Simulation summary

Compound, Space group, System, Method, Remark, Result, measured
hexagonal IrNi5, P-62m, "+1.5% equibiaxial strain in (0001), other strain components zero", hybrid DFT (HSE06), -, calculated band gap Eg 0.0 eV, -
rhombohedral PtCo3Ga4, R3, antiferromagnetic order between adjacent (0001) planes, hybrid DFT (HSE06), -, maximum atom-resolved spin moment 1.643 μ_B, -
Al7P4Sb3, R3, -, DFT (PBEsol), -, effective mass of electrons 0.31 m0, -
hexagonal AlSe2, P63/mmc, -, rev-vdW-DF2, doubtful, DOS within ~0.2 eV of EF 0.379 states/eV per atom, -
C6H4N2O4, P21/c, -, PET-OMAD-S+D3(BJ) (machine-learned potential), -, average volume per atom 10 A^3/atom, volume = 10.42 Å³/atom (diffraction)
orthorhombic TiPt3Al5, Imm2, +1% [100] uniaxial strain, PBEsol+DMFT, -, highest long-lived on-site d-electron moment in the paramagnetic (PM) phase 0.187 μ_B; maximum short-time (τ = 0) d-shell moment 1.588 μ_B; effective mass enhancement 1.083, -
tetragonal K5AgO2Po, P4/mmm, -, mBJ, -, effective mass of electrons 0.60 m0, -
hexagonal SrMgAl4, P6/mmm, -, PET-OMat-S (machine-learned potential), -, wavenumber of the lowest-lying optical phonon at the Brillouin zone centre (negative if imaginary) 86.60 cm⁻¹, -
trigonal ordered BeZnS1.5Se0.5, P3m1, -, DFT (PBEsol), -, total (electronic + ionic) dielectric constant 9, -
triclinic MnAu2Ag6, P-1, -, DFT (PBEsol), -, average volume per atom 16 A^3/atom, -
cubic UNi4Al, F-43m, (001) in-plane biaxial strain of +2%, BEEF-vdW, "doubtful: the average over energy may be far from the value at the Fermi level itself, and can even change the other way", DOS within ~0.2 eV of EF 1.712 states/eV per atom, -
hexagonal BaRh3Sn2, P6/mmm, -, r2SCAN+SOC, -, DOS within ~0.2 eV of EF 0.339 states/eV per atom, -
In2TeSe, P3m1, P3m1 order with 0% unlike pairs, r2SCAN+D3(BJ), -, average volume per atom 33 A^3/atom, -
monoclinic PdInF6, C2/m, -, DFT (PBEsol), doubtful: it includes the strain energy of another functional's geometry, ΔEf -1.8 eV per atom, -
tetragonal Ta5Pd2, I4/mmm, +3.6% [100] uniaxial strain, EAM (force field), -, average volume per atom 18 A^3/atom, -
orthorhombic Fe2Co3Pt2Ni, Amm2, -, PET-OMat-S (machine-learned potential), -, wavenumber of the lowest-lying optical phonon at the Brillouin zone centre (negative if imaginary) 42.98 cm⁻¹, -